First-principles data

Ba2SnTiO6 (P4/mmm), -0.5% biaxial strain in the (110) plane
functional: DFT-PBE
lattice constant a: 4.115 Å
cell parameter along the c axis: 8.156 Å
ρ_calc: 6.460 g/cc
average nearest-neighbor distance: 2.187 Å
shortest O–X distance (X in the first shell): 1.960 Å
distance from O to its farthest first-shell neighbor: 2.118 Å

SnSi7C8 (P3m1)
functional: DFT-PBEsol
lattice constant a: 3.139 Å
cell parameter along the c axis: 20.63 Å
ρ_calc: 3.881 g/cc
average nearest-neighbor distance: 1.896 Å

LuPrSn6 (P4/mmm), +1.6% biaxial strain in the (001) plane
functional: DFT-PBE
lattice constant a: 4.819 Å
cell parameter along the c axis: 9.181 Å
ρ_calc: 8.008 g/cc
average nearest-neighbor distance: 3.308 Å
shortest Sn–X distance (X in the first shell): 3.288 Å
distance from Sn to its farthest first-shell neighbor: 3.407 Å

HfNbV2O8 (P2/m), +3% biaxial strain in the (001) plane
functional: DFT (LDA)
lattice constant a: 4.749 Å
b-axis lattice constant: 3.101 Å
cell parameter along the c axis: 8.861 Å
ρ_calc: 6.378 g/cc
average nearest-neighbor distance: 1.952 Å
shortest Hf–X distance (X in the first shell): 2.047 Å

AgCd2FeTe4 (Cm), +2% biaxial strain in the (001) plane
functional: DFT-PBE
lattice constant a: 15.36 Å
b-axis lattice constant: 4.607 Å
cell parameter along the c axis: 7.693 Å
ρ_calc: 5.583 g/cc
average nearest-neighbor distance: 2.716 Å
shortest Te–X distance (X in the first shell): 2.578 Å

Ru3NiGe6 (P-4c2)
functional: DFT-PBE
lattice constant a: 5.772 Å
cell parameter along the c axis: 9.235 Å

stannite copper zinc tin sulfide
functional: DFT-r2SCAN
lattice constant a: 5.403 Å
cell parameter along the c axis: 10.85 Å
ρ_calc: 4.606 g/cc
average nearest-neighbor distance: 2.320 Å
shortest S–X distance (X in the first shell): 2.296 Å
distance from S to its farthest first-shell neighbor: 2.438 Å
measured: a = 5.434, c = 10.856 Å (single crystal, single-crystal diffraction), density = 4.54 g/cm³ (kesterite, powder, measured density, not X-ray, direct density measurement)

Co2NBr (P3m1)
functional: DFT-PBE
remark: doubtful
lattice constant a: 3.259 Å
cell parameter along the c axis: 6.380 Å
ρ_calc: 5.994 g/cc
average nearest-neighbor distance: 2.001 Å

Ge3Si (P3m1)
functional: DFT-PBE
lattice constant a: 3.998 Å
cell parameter along the c axis: 6.593 Å
ρ_calc: 4.475 g/cc
average nearest-neighbor distance: 2.445 Å

ScInGa2O6 (R3), +2.4% biaxial strain in the (0001) plane
functional: DFT-PBEsol
lattice constant a: 5.346 Å
cell parameter along the c axis: 13.50 Å
ρ_calc: 5.893 g/cc
average nearest-neighbor distance: 1.993 Å
shortest Sc–X distance (X in the first shell): 2.096 Å
distance from Sc to its farthest first-shell neighbor: 2.186 Å

SrPbTi2O6 (I-42m), +3% biaxial strain in the (001) plane
functional: DFT-PBEsol
lattice constant a: 5.683 Å
cell parameter along the c axis: 7.681 Å
ρ_calc: 6.513 g/cc
average nearest-neighbor distance: 2.123 Å
shortest O–X distance (X in the first shell): 1.920 Å
distance from O to its farthest first-shell neighbor: 2.010 Å

lanthanum yttriate (LaYO3) (P-3m1), -1.5% biaxial strain in the (0001) plane
functional: DFT-PBEsol
lattice constant a: 3.720 Å
cell parameter along the c axis: 12.04 Å
ρ_calc: 6.350 g/cc
average nearest-neighbor distance: 2.314 Å
shortest O–X distance (X in the first shell): 2.221 Å
distance from O to its farthest first-shell neighbor: 3.144 Å

cubic CaZrO3 (Pm-3m), at 4.5 GPa
functional: DFT-PBEsol
lattice constant a: 4.060 Å
ρ_calc: 4.447 g/cc
average nearest-neighbor distance: 2.198 Å
shortest Ca–X distance (X in the first shell): 2.871 Å
distance from Ca to its farthest first-shell neighbor: 2.871 Å
relative change in volume ΔV/V0: -2.522 %
measured: CaZrO3 (Pm-3m) at ambient pressure: a = 4.02 Å (diffraction); CaZrO3 (perovskite type, Pnma) at ambient pressure: density = 4.621 g/cm³ (X-ray cell volume)

Mg3CdF8 (Pmmm)
functional: DFT-PBEsol
lattice constant a: 3.150 Å
b-axis lattice constant: 6.784 Å
cell parameter along the c axis: 6.810 Å
ρ_calc: 3.849 g/cc
average nearest-neighbor distance: 2.011 Å

Sc2InN3 (Immm), -3.6% uniaxial strain along [100]
functional: DFT-PBE
lattice constant a: 3.133 Å
b-axis lattice constant: 4.639 Å
cell parameter along the c axis: 9.713 Å
ρ_calc: 5.806 g/cc
average nearest-neighbor distance: 2.222 Å
shortest In–X distance (X in the first shell): 2.315 Å

Cr2ZrTiN4 (Pmm2), +1% uniaxial strain along [010]
functional: DFT-PBEsol
lattice constant a: 3.045 Å
b-axis lattice constant: 4.315 Å
cell parameter along the c axis: 5.861 Å
ρ_calc: 6.451 g/cc
average nearest-neighbor distance: 2.071 Å
shortest N–X distance (X in the first shell): 2.027 Å

BiSbV2O8 (Imm2)
functional: PBE+U
lattice constant a: 6.669 Å
b-axis lattice constant: 6.969 Å
cell parameter along the c axis: 6.400 Å

W3Ge2Si4 (I4/mmm), +1.5% biaxial strain in the (001) plane
functional: DFT-PBEsol
lattice constant a: 3.288 Å
cell parameter along the c axis: 23.69 Å
ρ_calc: 10.49 g/cc
average nearest-neighbor distance: 2.600 Å
shortest Ge–X distance (X in the first shell): 2.660 Å
distance from Ge to its farthest first-shell neighbor: 2.704 Å

La2Co3Si2 (P2_1/c)
functional: DFT-PBE
lattice constant a: 6.876 Å
b-axis lattice constant: 6.137 Å
cell parameter along the c axis: 12.20 Å
interaxial angle β in the conventional cell: 90.60 deg

Cd3S2Se (P3m1), +1.5% biaxial strain in the (0001) plane
functional: DFT-PBE
lattice constant a: 4.313 Å
cell parameter along the c axis: 20.52 Å
ρ_calc: 4.826 g/cc
average nearest-neighbor distance: 2.597 Å
shortest Cd–X distance (X in the first shell): 2.571 Å
distance from Cd to its farthest first-shell neighbor: 2.689 Å

Cd2VAsO7 (C2/m)
functional: DFT (LDA)
lattice constant a: 10.79 Å
b-axis lattice constant: 8.926 Å
cell parameter along the c axis: 6.879 Å
ρ_calc: 5.189 g/cc
average nearest-neighbor distance: 1.789 Å
interaxial angle β in the conventional cell: 116.6 deg

HfAl (P-6m2)
functional: DFT-PBEsol
lattice constant a: 3.017 Å
cell parameter along the c axis: 4.825 Å
ρ_calc: 8.972 g/cc
average nearest-neighbor distance: 2.975 Å
measured: HfAl (Bf type, Cmcm): density = 8.97 g/cm³ (powder, directly measured density)

Cd4ZnTe5 (Imm2)
functional: DFT-PBE
lattice constant a: 4.611 Å
b-axis lattice constant: 23.10 Å
cell parameter along the c axis: 6.533 Å
ρ_calc: 5.503 g/cc
average nearest-neighbor distance: 2.790 Å

BaAgVF7 (C2)
functional: PBE+U
lattice constant a: 11.53 Å
b-axis lattice constant: 10.43 Å
cell parameter along the c axis: 5.852 Å
interaxial angle β in the conventional cell: 116.5 deg